DFT results

- TiSi2 (space group Immm), (010) surface, 11.9 Å film: RPBE E_vac − EF 4.24 eV; vs lab value: TiSi2 (Fddd): work function = 4 eV
- TaNbRu2 (space group P2/m), (100) surface, 13.5 Å film: PBEsol E_vac − EF 4.50 eV
- WHfO4 (space group Pmmm), (010) surface, 10.3 Å film: optB86b-vdW E_vac − EF 5.69 eV
- MnP-type iridium monosilicide(001) surface, 9.4 Å thick: PBE E_vac − EF 4.80 eV; vs lab value: IrSi (Pnma): work function = 5.08 eV (photoemission in UHV)
- Fe2SiP (space group Pmc21), (010) surface, 11.8 Å film: PBEsol (remark: doubtful) E_vac − EF 4.38 eV
- Ac (space group Fm-3m), (110) surface, 11.7 Å film: LDA E_vac − EF 2.95 eV
- TaWO4(010) surface (space group Cmmm), 14.2 Å thick: LDA E_vac − EF 5.32 eV
- MgIn (space group P4/mmm), (110) surface, 14.0 Å film: PBE+D3(BJ) E_vac − EF 3.91 eV